With LDA, we obtain for FeRhPtAu5 in Pmm2, No. 25 a theoretical E_gap of 0.00 eV. Calculations on rhombohedral bismuth (biaxial ε∥ = +1%, (10-10) plane) with HSE06 yield a theoretical E_gap of 0.00 eV. When unstrained Bi (R-3m) is measured, the smallest direct gap is 0.01 eV (0 K, L-point gap of a semimetal, indirect band overlap). With PET-MAD-S 1.6 (machine-learned potential), we obtain for Sc2YSe in R3m, No. 160 an arithmetic mean of the Voigt and Reuss shear moduli of 38.09 GPa, an E_VRH of 93.85 GPa, a C11 of 106.7 GPa, a C12 of 35.49 GPa, a C13 of 32.75 GPa and a C33 of 110.0 GPa. Calculations on CaPtP in Pmc21 with r2SCAN yield a formation enthalpy of -1.29 eV per atom. With LDA, we obtain for TiSn3S6Te2 in P3m1, No. 156 (remark: doubtful: it includes the strain energy of another functional's geometry) a formation enthalpy of -0.66 eV per atom. Calculations on VFePdNi in P2/m, No. 10 with WC yield an electronic density of states near the Fermi level (within about 0.2 eV) of 0.967 states/eV per atom, an avg. Fermi velocity vF of 2.710 10⁵ m/s, a spin polarisation in the vicinity of the Fermi level of -7.16 % and a largest local magnetic moment (spin contribution) of 2.411 Bohr magnetons. With optB86b-vdW, we obtain for FePd6Ni in P4/mmm an electronic density of states near the Fermi level (within about 0.2 eV) of 1.282 states/eV per atom, a spin polarisation in the vicinity of the Fermi level of -46.14 % and a largest local magnetic moment (spin contribution) of 3.188 Bohr magnetons. With HSE06, we obtain for LiGeBiSe3 in P3m1, No. 156 a C33 of 53.11 GPa, a C44 of 8.50 GPa, a Voigt-Reuss-Hill Poisson ratio ν_VRH of 0.314, a longitudinal acoustic velocity (polycrystalline average) of 3.178 km/s, a transverse acoustic velocity vT in polycrystalline form of 1.655 km/s and an elastic-constant Debye temperature TD of 191.7 K. Calculations on iodide of Millon's base (Hg2NI) with HSE06 yield a mass density of 7.905 g/cc, a mean nearest-neighbor separation of 2.423 Å, a cell parameter a of 6.790 Å, a c-axis length of 11.41 Å and an average distance from the I site to its first coordination shell of 3.540 Å. Experiment gives it a = 6.73, c = 11.45 Å (diffraction). With PET-OMAD-S (machine-learned potential), we obtain for Ga2F3 in C2/m (at 4 GPa) a cell volume per atom of 13.2 A^3/atom. With PBEsol, we obtain for NbNi3Ge2 in P63/mmc a formation enthalpy of -0.41 eV per atom. Calculations on Pb3Be3S2Se4 in Cm (+1.5% uniaxial strain along [010]) with DD-r2SCANH yield a theoretical E_gap of 1.83 eV.